Simulation summary

Cd6Zn4S6Te3Se in P1 by HSEsol (remark: doubtful: it includes the strain energy of another functional's geometry) → ΔE_mix vs. Cm Cd3Zn2S3Se2 and Cm Cd3Zn2S3Te2 0.508 meV per atom
VZrSi in P4/nmm, (001)-oriented surface, 14.5 Å thick film by PBE → N(E) within ~0.2 eV of EF 0.905 states/eV per atom
SnSi2CGe2 in P3m1, Ga dopant on a Si site (GaSi) (next to 4 Ge), with 12.5% gallium by r2SCAN → lattice parameter along the a axis 3.791 angstrom, c lattice constant 9.420 angstrom, average of the 4 shortest interatomic distances from the doping site 2.381 angstrom, atomic volume change ΔΩ/Ω0 0.403 %
Ge2Ti2Te5 in P-3m1, Al dopant on a Ge site (AlGe), with 25% aluminum by LDA+SOC (remark: doubtful) → N(E) within ~0.4 eV of EF 0.715 states/eV per atom
Ir3Ru7 in P3m1 by PW91 (remark: doubtful: it includes the strain energy of another functional's geometry) → ΔEf -0.01 eV atom⁻¹
zinc-blende InSb in F-43m by PET-MAD-S 1.6 (machine-learned potential) → shear modulus (VRH average) 21.37 GPa, E_VRH 55.27 GPa, elastic modulus C11 62.62 GPa, elastic modulus C12 35.40 GPa, elastic modulus C44 28.92 GPa, VRH Poisson's ratio 0.293; vs experimental value: shear modulus 24.2 GPa (zincblende, isotropic polycrystal average), Young's modulus 61.9 GPa (zincblende, isotropic polycrystal average), C11 67.2 GPa (ZnS type, single crystal, adiabatic), C12 36.7 GPa (zincblende, 298 K), C44 30.2 GPa (single crystal, 300 K), Poisson's ratio 0.27 (sphalerite)
Janus SnSSe, nanosheet, 1L by PBE+D3 (remark: doubtful) → ionization potential (IP) 6.28 eV
Sn2Pt2FeMo in R3m by PBE (remark: doubtful) → N(E) within ~0.4 eV of EF 0.909 states/eV per atom, spin polarization ratio near the Fermi energy -24.35 %
Y2BNBr2, O substituting for N in a sheet, 1 in 4 by PBE → N(E) within ~0.4 eV of EF 0.264 states/eV per atom
Cd4CaSrSb4 in C2/m, (010)-oriented surface, 9.4 Å thick film by PBEsol → electron affinity (EA) 3.35 eV
Nb2Ta2Sr4BaO15 in P3m1 by vdW-DF → effective mass of electrons 0.82 m0
tetragonal TiSrO3 in I4/mcm by r2SCAN → computed bandgap energy 2.31 eV; vs experimental value: band gap 3.26 eV (perovskite, single crystal, 3 K, optical absorption)
ilmenite-type SnMgO3, (0001)-oriented surface, 14.3 Å thick film by MACE-MPA-0 (machine-learned potential) → specific surface energy 1.01 J/m²
V2CN in P4/mmm, (110)-oriented surface, 4.1 Å thick film by PBE → average nearest-neighbour interatomic distance 1.989 angstrom, separation of the film's two opposite outermost atomic planes 2.179 angstrom, closest atom–atom distance 1.954 angstrom
Ni2BiAsP2 in P21 by PBEsol → average nearest-neighbor distance around As (CN = 4) 2.463 angstrom, average nearest-neighbor distance around Bi (CN = 4) 2.609 angstrom
ordered Mg0.5Zn0.5Se in P3m1, I dopant on a Se site (ISe) (site 2 of 6), 1 out of 18 by PBE → lattice parameter along the a axis 4.187 angstrom, c lattice constant 20.58 angstrom, average of the 4 shortest interatomic distances from the doping site 2.964 angstrom, atomic volume change ΔΩ/Ω0 3.179 %